Mo2Si4O7(PO4)4 (P-1): calculated and measured properties

Volume. Calculations give 13.85 Å³/atom with r²SCAN+U. In the lab it is 13.73 Å³/atom (diffraction).